Crystal  Space group  System  Method  Remark  Result  measured
tetragonal MnZn2  P4/mmm  -  DFT (LDA)  not the ground state; doubtful: it includes the strain energy of another functional's geometry  heat of formation 0.34 eV/atom  -
monoclinic NiSc5  C2/m  -  SCAN  doubtful: it includes the strain energy of another functional's geometry  heat of formation -0.15 eV/atom  -
monoclinic Ge3HfSiW  C2  -  PET-OMat-S (machine-learned potential)  -  G_Hill 88.53 GPa; Hill-averaged Young's modulus 221.2 GPa; ν_VRH 0.249; longitudinal wave speed c_L in a polycrystal 5.036 km s⁻¹; S-wave velocity of the polycrystalline material 2.912 km s⁻¹; θ_D from the mean sound velocity 380.9 K  -
tetragonal BePbSe3Sn  I4mm  -  PET-OMAD-S (machine-learned potential)  -  atomic volume 23.8 Å^3/atom  -
orthorhombic Br2CaClK  Cmcm  -  DFT (r2SCAN)  -  S-wave velocity of the polycrystalline material 2.015 km s⁻¹; θ_D from the mean sound velocity 213.4 K  -
monoclinic C7H6Cl4N2O2  Cc  pressure: 2 GPa  rVV10  doubtful: two programs disagree under rVV10  reciprocal of the direction-averaged inverse hole effective mass 5.219 m₀  -
rhombohedral AgAsSSe  R3m  -  hybrid DFT (HSE06)  -  mass density 6.040 g/cm3; avg. NN distance r_NN 2.656 Å; a 3.792 Å; unit-cell edge length c 19.46 Å; average of the 6 shortest interatomic distances from the As site 2.643 Å  -
monoclinic BiGa  P2/m  -  DFT-PBEsol  -  atomic volume 25.2 Å^3/atom  -
tetragonal Ba6Bi3N2  I4/mmm  -1% uniaxial strain parallel to [110]  PET-MAD-S 1.6 (machine-learned potential)  -  strain energy per atom 0.603 meV/atom; uniaxial stress σ (positive in tension) -0.514 GPa  -
WMoO6  R3m  -1.5% biaxial strain in the (0001) plane, other dimensions held  hybrid DFT (HSE06)  -  theoretical direct gap E_g,dir 3.257 eV; strain energy per atom 7.450 meV/atom; avg. in-plane stress (+ = tension) -5.514 GPa  -
orthorhombic Co2Mo4NiRu  Pmm2  -  DFT (r2SCAN)  -  heat of formation 0.14 eV/atom  -
Cs2CoSeSF  Cm  -  PET-OMat-S+D3(BJ) (machine-learned potential)  -  bulk modulus B_0 48 GPa  -
tetragonal Hf5Si2Sn  I4/mcm  -  hybrid DFT (HSE06)  -  theoretical VBM–CBM gap 0.00 eV  -
triclinic AgN4NaTa2  P1  -  DFT-PBEsol  -  reciprocal of the direction-averaged inverse hole effective mass 1.246 m₀  -
Cr2Ru3Rh3Hg4  Pmmm  -  DFT (r2SCAN)  doubtful  magnetic moment 0.44 μ_B/atom  -
trigonal Al3Ga5S3Se5  P3m1  pressure: 4.5 GPa  rev-vdW-DF2  -  reciprocal of the direction-averaged inverse hole effective mass 0.356 m₀  -
trigonal AgCo4Ni3  P3m1  -  DFT-PBEsol  -  atomic volume 11.2 Å^3/atom  -
hexagonal ordered Ta0.5Nb0.5Co2  P63mc  ferromagnetic configuration  DFT (r2SCAN)  -  electronic DOS in a window of about ±0.4 eV centered on the Fermi energy 1.179 states/eV per atom; spin polarization ratio near the Fermi energy -18.58 %; maximum local spin moment 1.703 μ_B  -
hexagonal TeZn  P6422  (11-20) biaxial strain, ε_∥ = -3.6%, ε_⊥ = 0  GW (G0W0@r2SCAN)  -  theoretical VBM–CBM gap 1.60 eV  unstrained TeZn (sphalerite, F-43m): band gap 2.25 eV (at Γ)
MgCdSe2  I-42d  -  DFT (r2SCAN)  -  heat of formation -1.11 eV/atom  -
cubic Fe2NbSi  Fm-3m  -  DFT (r2SCAN)  -  heat of formation -0.22 eV/atom  -
FeCo3Pd3  Imm2  -  DFT (LDA)  -  magnetic moment 1.28 μ_B/atom  -
tetragonal Cu2IrNi  I4/mmm  -  DFT-PBEsol  -  atomic volume 11.9 Å^3/atom  -
orthorhombic AsIn6S4  Cmcm  -  SevenNet-l3i5 (machine-learned potential)  -  bulk modulus B_0 21 GPa  -
tetragonal Al4CuIr5  P4/mmm  -  r2SCAN-L  -  atomic volume 13.5 Å^3/atom  -
orthorhombic ordered Zr0.5Ti2.5S4  Cmmm  +1.5% uniaxial strain parallel to [001]  DFT (r2SCAN)  -  a 6.950 Å; unit cell dimension b 9.738 Å; unit-cell edge length c 7.142 Å; mass density 4.034 g/cm3; avg. NN distance r_NN 2.460 Å; shortest Ti–X distance (X in the first shell) 2.435 Å  -
Sb2Te2Se  Immm  -  MACE-MPA-0 (machine-learned potential)  -  wavenumber of the lowest-lying optical phonon at the Brillouin zone centre (negative if imaginary) -69.64 1/cm  -
tetragonal BCIn2Ir2Rh4  I4/mmm  in the unit cell of Rh4Ni2In2BC  rMGGAC  -  electronic DOS in a window of about ±0.2 eV centered on the Fermi energy 0.466 states/eV per atom  -
L12-ordered CoPt3  -  biaxial ε_∥ = +2%, (110) plane  hybrid DFT (HSE06)  -  electronic DOS in a window of about ±0.2 eV centered on the Fermi energy 0.459 states/eV per atom; spin polarization ratio near the Fermi energy 6.93 %; maximum local spin moment 2.442 μ_B  unstrained CoPt3 (Pm-3m): ordered moment 1.64 μB (for Co, polarized neutron diffraction)
tetragonal ordered Cd0.4Hg0.6Se  I-4m2  -  DFT (r2SCAN)  -  mass density 6.930 g/cm3; avg. NN distance r_NN 2.666 Å; a 4.362 Å; unit-cell edge length c 30.77 Å; average of the 4 shortest interatomic distances from the Hg site 2.677 Å  -
trigonal S2Sc2Se3Zn2  P-3m1  -  rev-vdW-DF2  -  reciprocal of the direction-averaged inverse hole effective mass 0.634 m₀  -
tetragonal InN  P42/mnm  -  PET-OMat-S (machine-learned potential)  -  atomic volume 16.8 Å^3/atom  InN (P63mc): volume 15.39 Å³/atom (diffraction)